Simulation summary

Compound, Symmetry, System, Theory, Remark, Highest optical phonon frequency at Γ [cm-1], experiment
TlRb2I3, Immm, under biaxial strain of +1.5% in the (001) plane, PBEsol, without LO-TO splitting, 80, -
VLiMgO4, Cmcm, at a pressure of 5 GPa, PBEsol, without LO-TO splitting, 923, -
CdMg3S3Se, R3m, -, PBEsol, without LO-TO splitting, 374, -
VMo, Pm-3m, -, PET-OMat-S (machine-learned potential), without LO-TO splitting, 290, -
phenacite-type trigermanium tetranitride, -, "-3% (10-10) biaxial strain, out-of-plane dimension fixed", PBEsol, without LO-TO splitting, 963, "unstrained Ge3N4 (Fd-3m): highest zone-centre phonon 856 cm⁻¹ (powder, Raman spectroscopy)"
SrCs2F4, I4/mmm, under biaxial strain of +1% in the (001) plane, r2SCAN, without LO-TO splitting, 349, -
diarsenic triselenide, P-3m1, under biaxial strain of +0.8% in the (0001) plane, r²SCAN+D3(BJ), without LO-TO splitting, 255, -
GaHg2CuS4, I-4, -, PET-OMAD-S (machine-learned potential), without LO-TO splitting, 333, -
Al3TaTi2, Cmmm, -, HSE06, without LO-TO splitting, 326, -
Ni2V, Cmcm, -, SevenNet-0 (machine-learned potential), without LO-TO splitting, 284, -
chalcostibite CuSbS2, Pnma, -1.5% uniaxial strain along [100], r2SCAN, without LO-TO splitting, 343, "CuSbS2 (orthorhombic chalcostibite, Pnma): highest zone-centre phonon 332 cm⁻¹ (film, Raman spectroscopy)"
CdGePAs, I212121, -, r2SCAN, without LO-TO splitting, 355, -